DFT results

crystal; symmetry; case; theory; remark; result; experimental value
Br5 Ni1 Rb2; No. 107; -; HSE06 hybrid DFT; -; theoretical bandgap energy 0.97 eV; -
Co1 Cu1 In1; No. 107; under 8 GPa; MACE-MPA-0 (machine-learned potential); -; volume per atom 13.5 Å³/atom; -
Lu1 N2 V1; No. 194; with the lattice vectors of LuNbN2; r2SCAN meta-GGA; -; bulk elastic modulus 158 GPa; -
Ga2B2P3Sb; R3m; +4.5% biaxial strain in the (0001) plane; TPSSh; -; theoretical smallest direct gap 0.744 eV; -
rhombohedral Se; R-3; at 4.5 GPa; HSE06+D3; doubtful; CBM effective mass 0.27 m0; -
Mn5 O12 V4; No. 15; -; DFT (PBEsol); -; "mean density of states in a window of roughly ±0.4 eV centred on E_F 0.646 states/eV per atom; DOS spin polarization near E_F 59.99 %; largest single-site spin moment (m_max) 3.737 μ_B"; -
Cu2 Ge1 Se3; No. 8; -; PBEsol+D3(BJ); doubtful: it includes the strain energy of another functional's geometry; formation enthalpy -0.10 eV per atom; Cu2 Ge1 Se3 (Cc): formation enthalpy = -173.9 kJ/mol (powder, 298 K, EMF with a solid Cu+ electrolyte)
CoPt6Cu5; Immm; -; PET-OMat-S (machine-learned potential); without LO-TO splitting; highest optical phonon frequency at Γ 221 1/cm; -
Ge1 La1 Mn2 Si1; No. 107; ferromagnetic; DFT (PBEsol); -; theoretical bandgap energy 0.00 eV; -
Mn1 Pt1 S2; No. 166; spins antiparallel between neighbouring (11-20) planes; r2SCAN meta-GGA; -; net spin moment 0.00 μB/atom; -
MgZn2HgSe4; Ama2; -; PET-OMAD-S (machine-learned potential); -; "Voigt–Reuss–Hill shear modulus 19.88 GPa; Hill-averaged Young's modulus 53.15 GPa; highest zone-center phonon frequency of the computed cell 298.4 1/cm; energy per atom referenced to the I-4 atomic arrangement 4.222 meV/atom; Poisson's ratio (Voigt–Reuss–Hill average) 0.337; polycrystalline longitudinal elastic wave velocity v_l 3.790 km/s"; -
Pd1 Se3 Sn1 Te1; No. 4; under uniaxial strain of +1% in the [010] direction; DFT (PBEsol); -; "mean density of states in a window of roughly ±0.4 eV centred on E_F 0.333 states/eV per atom; strain energy 0.390 meV/atom; uniaxial stress (tension positive) 0.241 GPa"; -
tetragonal scheelite BiVO4; -; uniaxial strain ∥ [001]: -3%, transverse dimensions constant; vdW-DF2; -; theoretical bandgap energy 2.16 eV; -
RbKNaSb; P-6m2; -; SevenNet-l3i5 (machine-learned potential); -; "Voigt–Reuss–Hill shear modulus 7.18 GPa; Hill-averaged Young's modulus 18.33 GPa; C11 25.87 GPa; C12 11.69 GPa; C13 7.34 GPa; C33 20.32 GPa"; -
Au1 Ga2 Pd1 Zr2; No. 156; P3m1 site ordering, fraction of unlike pairs = 25%; vdW-DF-cx; doubtful: it includes the strain energy of another functional's geometry; energy measured from that of the P-3m1 ordering with an unlike-pair fraction of 25% -0.253 meV/atom; -
Ti2WSi3C6; P3m1; on the lattice of Hf2WSi3C6; DFT (PBEsol); -; theoretical bandgap energy 0.00 eV; -
Mg1 Se2; No. 164; -; r2SCAN meta-GGA; doubtful: it includes the strain energy of another functional's geometry; formation enthalpy -0.49 eV per atom; -
C5H5BrClN; Pca21; at 1.5 GPa; r2SCAN+D3(BJ); -; CBM effective mass 2.76 m0; -
F6 Mg1 Sn1; No. 225; -; PET-MAD-S 1.6 (machine-learned potential); -; volume per atom 15.3 Å³/atom; -
Ag2ZnSiTe4; I-4; -; B3LYP; -; theoretical bandgap energy 1.79 eV; -
Al8 Fe4 Hf1; No. 139; -; DFT (PBEsol); -; "cell length a 8.492 Å; unit-cell parameter c 4.925 Å; density 5.777 g/cm^3; nearest-neighbor distance averaged over all atoms 2.527 Å; shortest Al–X distance (X in the first shell) 2.471 Å; maximum first-shell Al–neighbour separation r_max 3.144 Å"; -
C1 Ge10 Si1 Sn4; No. 1; -; r2SCAN meta-GGA; -; formation enthalpy 0.18 eV per atom; -
Li1 Pt1; No. 59; -; DFT (PBEsol); -; formation enthalpy -0.38 eV per atom; -
La3 O8 Y1 Zn2; No. 38; -; DFT (PBEsol); doubtful; orientationally averaged effective hole mass (harmonic average) 0.676 m0; -